First-principles data

Formula; Space group; System; Method; Remark; Result; measured
tungsten(IV) sulfide; #194; 2D sheet, 1 layer; DFT-LDA; -; hole mass (harmonic mean over directions) 0.417 m_e; -
W2GeSi3; #74; (001) surface, 4.0 Å film; DFT (PBE); -; work function 4.59 eV; -
Mn3Si; Fm-3m; Ge substituting for Si, 25% Ge; revTPSS; -; "density of states within about 0.4 eV of the Fermi level 0.771 states/eV per atom; spin polarisation near the Fermi level -11.53 %; net spin moment of the cell 11.81 μB; largest spin moment on one atom 1.697 μB"; -
cubic potassium hexafluorochromate(IV); -; -; DFT (PBEsol); doubtful; "density of states within about 0.4 eV of the Fermi level 0.423 states/eV per atom; spin polarisation near the Fermi level 100 %"; -
PtNiCu2; C2/m; (010) surface, 3.9 Å film; DFT (PBEsol); -; "density of states within about 0.2 eV of the Fermi level 0.915 states/eV per atom; spin polarisation near the Fermi level -52.14 %; largest spin moment on one atom 0.691 μB"; -
HgTe; F-43m; -; MACE-MPA-0 (machine-learned potential); -; volume 37.1 Å³ per atom; volume = 34.01 Å³/atom (diffraction)
hexagonal iron monoselenide; -; (11-20) surface, 5.7 Å film; DFT (PBE); doubtful; density of states within about 0.4 eV of the Fermi level 1.167 states/eV per atom; -
Nb2AsP; #7; (010) surface, 4.8 Å film; PET-OMAD-S (machine-learned potential); -; surface energy 1.90 J/m²; -
Sn4GeSeTe4; #160; Sb substituting for Te (site 3 of 4), 25% Sb; DFT (PBEsol); -; theoretical gap between filled and empty levels 0.000 eV; -
InSb; Cmcm; Sn substituting for In (next to 6 Sb), 1 in 12; WC; -; density of states within about 0.4 eV of the Fermi level 0.412 states/eV per atom; -
ScGaO3; #12; -; DFT (PBE); doubtful; hole mass (harmonic mean over directions) 1.512 m_e; -
In2Al5AsSbP5; #8; -; PET-MAD-S 1.6 (machine-learned potential); -; formation energy -0.53 eV per atom; -
tin difluoride; #225; (111) surface, 10.0 Å film; LAK; -; theoretical smallest direct gap 3.488 eV; -
wurtzite AlN; P63mc; (11-20) surface, 7.8 Å film; DFT (PBE); -; electron affinity 2.95 eV; AlN (wurtzite, P63mc): electron affinity = 1.9 eV (298 K)
AuCuSn8; #21; (010) surface, 11.6 Å film; DFT (r2SCAN); -; work function 4.12 eV; -
MoZn7; #225; neutral C interstitial, 32-atom cell; DFT (PBEsol); -; density of states within about 0.4 eV of the Fermi level 0.252 states/eV per atom; -
CoNi2Cu; #25; (110) surface, 6.0 Å film; EAM (force field); -; surface energy 1.73 J/m²; -
Pt2GeSi; -; (100) surface slab, about 7 Å thick ({110} on the underlying tetragonal axes), with Zr for the outermost Ge; DFT (PBEsol); -; theoretical band gap 0.00 eV; -
Sn3Si5; P1; Sb substituting for Si (site 4 of 5), 1 in 20; DFT-LDA; -; density of states within about 0.4 eV of the Fermi level 0.212 states/eV per atom; -
CoAgAl; P3m1; (11-20) surface, 4.2 Å film; DFT (r2SCAN); -; "density of states within about 0.2 eV of the Fermi level 0.604 states/eV per atom; spin polarisation near the Fermi level -19.74 %; largest spin moment on one atom 1.978 μB"; -
Nb2CN; #44; S substituting for N, 25% S; DFT (PBE); -; "lattice constant a 3.060 Å; lattice constant b 5.861 Å; lattice constant c 5.278 Å; mean distance from the doped site to its 6 nearest neighbours 2.393 Å; change in volume per atom 5.371 %"; -
HfSi2N4; #122; -; PET-MAD-S 1.6 (machine-learned potential); -; formation energy -1.36 eV per atom; -
TaNbW2Se8; #25; neutral Nb on the W site (site 1 of 2), 24-atom cell; rSCAN; doubtful; density of states within about 0.4 eV of the Fermi level 0.486 states/eV per atom; -
gray arsenic; -; -; PET-OMAD-S+D3(BJ) (machine-learned potential); -; "shear modulus (Hill average) 45.38 GPa; Young's modulus (Hill average) 112.1 GPa; elastic constant C11 137.8 GPa; elastic constant C12 49.55 GPa; elastic constant C13 43.60 GPa; elastic constant C33 96.59 GPa"; Young's modulus = 75.8 GPa, C11 = 130 GPa (trigonal, single crystal, 298 K), C12 = 30.3 GPa (single crystal, ultrasonic pulse echo), C13 = 62.3 GPa (295 K, quoted from Pace et al.), C33 = 59.1 GPa (α-As)
ZrTiMoN3; Pm; -; vdW-DF-cx; -; theoretical band gap 0.00 eV; -
Si3C; #156; neutral Si vacancy (site 1 of 9), 36-atom cell, C-rich; DFT (r2SCAN); -; formation energy 0.21 eV; -
L11 NiCu; R-3m; -; DFT (PBEsol); -; volume 10.7 Å³ per atom; -
Mo3Se4S2; -; 2D sheet; DFT (PBE); -; formation energy -0.75 eV per atom; -
NaCl-type yttrium monoantimonide; -; Ti substituting for Y, 1 in 16; DFT (PBEsol); -; density of states within about 0.4 eV of the Fermi level 0.247 states/eV per atom; -
Sc2GaAlN4; #6; -; DFT (PBE); -; static dielectric constant 12.6; -
InAl2BP4; #156; (11-20) surface, 5.6 Å film; DFT-LDA; -; ionization energy 5.20 eV; -
orthorhombic lanthanum titanium trioxide; #62; (001) surface, 11.0 Å film; DFT (PBE); -; work function 2.32 eV; -